{"compound": "GaCrMoC", "space_group": "#164", "method": "rMGGAC", "average DOS within approximately ±0.2 eV of the Fermi level [states/eV per atom]": 0.713}
{"compound": "HgAg2SiS4", "space_group": "#31", "system": "-3% biaxial strain in the (001) plane", "method": "PBE0", "strong-absorption onset (α = 10 μm⁻¹) [eV]": 3.591, "R(589 nm) [%]": 18.43, "n at 589 nm": 2.505, "extinction coefficient at 589 nm": 0.000, "n at 193 nm": 2.677, "extinction coefficient at 193 nm": 1.335}
{"compound": "NbAu", "space_group": "Pnma", "method": "DFT-PBEsol", "theoretical density [g/cm^3]": 13.90, "mean nearest-neighbour (NN) spacing [Å]": 2.724, "lattice constant a [Å]": 10.88, "unit cell dimension b [Å]": 4.522, "unit-cell parameter c [Å]": 5.631, "average first-shell bond length around the Au site [Å]": 2.921}
{"compound": "Ti2V2TaSi10", "space_group": "#139", "method": "MACE-MPA-0 (machine-learned potential)", "formation enthalpy [eV atom⁻¹]": -0.41}
{"compound": "ZrMo5VN7", "space_group": "#160", "method": "DFT (r2SCAN)", "remark": "doubtful", "average DOS within approximately ±0.4 eV of the Fermi level [states/eV per atom]": 0.529, "near-EF spin polarization [%]": 0.86, "maximum local spin moment [μ_B]": 1.529}
{"compound": "A15 Cr3Si", "system": "+2% biaxial strain in the (001) plane", "method": "DFT-PBEsol", "mean atomic volume [A^3/atom]": 11.5, "experimental value": "unstrained Cr3Si (Pm-3n): volume = 11.81 Å³/atom (diffraction)"}
{"compound": "BiTiBaNaO6", "space_group": "#216", "system": "-0.5% biaxial strain in the (001) plane", "method": "DFT (r2SCAN)", "remark": "doubtful", "directional harmonic mean hole mass ⟨1/mh*⟩⁻¹ [m_e]": 1.326}
{"compound": "Ca2Au5Al2", "space_group": "P4/mmm", "system": "+0.5% biaxial strain in the (100) plane", "method": "BLYP", "mean atomic volume [A^3/atom]": 22.4}
{"compound": "Cu2BaSb2", "space_group": "#129", "method": "DFT (LDA)", "remark": "doubtful: it includes the strain energy of another functional's geometry", "formation enthalpy [eV atom⁻¹]": -0.49}
{"compound": "HgF", "space_group": "#139", "method": "HSE06+D3", "mean atomic volume [A^3/atom]": 19.2, "experimental value": "volume = 18.25 Å³/atom (diffraction)"}
{"compound": "Ni6TaAs", "space_group": "#123", "method": "r2SCAN-L", "average DOS within approximately ±0.2 eV of the Fermi level [states/eV per atom]": 0.748}
{"compound": "HfMo4SiN2", "space_group": "#187", "method": "DFT (r2SCAN)", "theoretical density [g/cm^3]": 9.383, "mean nearest-neighbour (NN) spacing [Å]": 2.284, "lattice constant a [Å]": 3.087, "unit-cell parameter c [Å]": 13.26, "mean distance between the molybdenum site and the 3 closest atoms [Å]": 2.114}
{"compound": "Tl3SeO4F", "space_group": "#140", "system": "+2.4% uniaxial strain along [001], other dimensions held", "method": "HSE06@PBE", "computed minimum direct band gap [eV]": 4.049}
{"compound": "monoclinic Ga2Se3", "method": "DFT (LDA)", "computed minimum direct band gap [eV]": 0.981, "experimental value": "band gap = 1.98 eV (β, 300 K, electrical)"}
{"compound": "Sc9In3N2", "space_group": "P-3m1", "method": "WC", "remark": "doubtful: it includes the strain energy of another functional's geometry", "formation enthalpy [eV atom⁻¹]": -1.03}
{"compound": "Cu3Fe5", "space_group": "#166", "method": "PBEsol+DMFT", "max. long-lived d moment (PM state) [μ_B]": 2.191, "largest instantaneous d-shell moment m_inst [μ_B]": 2.541}